DFT results

MnRhNiGa (F-43m), (110) surface, 4.2 Å film by PBEsol+SOC (remark: doubtful: it includes the strain energy of another functional's geometry) -> surface energy σ 1.87 J/m^2
CuInTe2 (I-42d), Cd substituting for In, 1 in 8 by r²SCAN (remark: doubtful: the k-mesh, or the interpolation on it, may be too coarse) -> unit-cell edge length a 6.250 Å, c 12.39 Å
SrW2O6 (C2/m), (010) surface, 17.6 Å film by HSE06 -> surface energy σ 0.89 J/m^2
Cu3MoO12W3Y (R-3) by HSE06 (remark: doubtful) -> calculated band-gap energy 1.02 eV
CdGa2O6Si (P-3m1), Cd_Ga⁰, 40-atom cell by BLYP+D3 (remark: doubtful) -> net spin magnetization integrated over the cell 0.000 μB, maximum local spin moment 0.000 μB
ordered BaPd3Ga0.5Al0.5 (R-3) by HSE06 -> DOS within ~0.2 eV of EF 0.162 states/eV per atom
ordered Hg0.2Zn0.8Se0.2Te0.8 (R3m) by Stillinger-Weber (force field) -> volume 28.1 Å3/atom
Ga5Rh3 (P-1), Cd_Ga (site 3 of 5), 1 in 20 by HSE06 -> substitution energy 1.11 eV
In5Sn(10-10) surface (R32), 4.9 Å film by LDA (remark: doubtful) -> DOS within ~0.2 eV of EF 0.418 states/eV per atom
palladium selenite (PdSeO3) (C2/m), two-dimensional structure, 2 layers by r2SCAN+rVV10 -> electron affinity 4.38 eV
GeHf(0 0 1) surface (Fm-3m), 16.1 Å film by optB88-vdW -> calculated band-gap energy 0.00 eV [experiment: bulk GeHf (Pnma): band gap 0 eV (metallic, no gap)]
In2GaAlAs4 (P3m1) by r²SCAN -> calculated widest gap in the density of states around EF 0.342 eV, calculated E_LUMO − E_HOMO 0.342 eV
CrN2W (Cm), H_N (site 2 of 2), 1 in 16 by PBEsol -> DOS within ~0.4 eV of EF 0.466 states/eV per atom, spin polarization ratio near the Fermi energy 0.37 %, net spin magnetization integrated over the cell 1.191 μB, maximum local spin moment 2.060 μB
Cr3Ge (Pm-3n), Mg substituting for Ge, 1 in 8 by r2SCAN+rVV10 -> DOS within ~0.4 eV of EF 0.695 states/eV per atom
Br6SnZr(11-20) surface (R-3), 10.2 Å film by r2SCAN+D3(BJ)-ATM -> surface energy σ 0.23 J/m^2
MgFe2 (P63/mmc), neutral Mg vacancy, 36-atom cell, Mg-rich by PBEsol -> formation energy 2.75 eV
AgCu8Se6 (R-3), Cu_i⁰, 30-atom cell, from the pure elements by rMS-RPBEl (remark: doubtful: it includes the strain energy of another functional's geometry) -> formation energy 0.44 eV
Ni2Np (C2/m), La_Np, 1 in 12 by LDA (remark: doubtful: it includes the strain energy of another functional's geometry) -> substitution energy -0.51 eV
AsBiBr4Sb2Sr8 (Pm) by MACE-MPA-0 (machine-learned potential) -> K0 20 GPa
MgPb2Se3 (P-3m1), (10-10) surface, 7.2 Å film by HSE12 -> calculated band-gap energy 1.82 eV
ordered In0.625Al0.375N (Pm) by r2SCAN+D3(BJ) -> calculated widest gap in the density of states around EF 1.205 eV, calculated E_LUMO − E_HOMO 1.205 eV
Al5Co4Ta(1 1 0) surface (P4/mmm), 6.0 Å film by PET-OMat-S (machine-learned potential) -> surface energy σ 2.07 J/m^2
Cu12NiPt (P-1) by r²SCAN -> mass per unit volume 10.32 g/cm^3, nearest-neighbor distance averaged over all atoms 2.514 Å, unit-cell edge length a 4.406 Å, unit cell dimension b 5.137 Å, c 8.003 Å, average bond length from Ni to its 12 closest atoms 2.550 Å
BZr2 (C2/m) by HSE06 -> DOS within ~0.4 eV of EF 0.497 states/eV per atom, modulus of rigidity (Hill average) 85.19 GPa, E_Hill 210.6 GPa, ν (Hill average) 0.236, longitudinal wave velocity of the polycrystalline aggregate 6.236 km/s, transverse elastic wave velocity in the polycrystal 3.666 km/s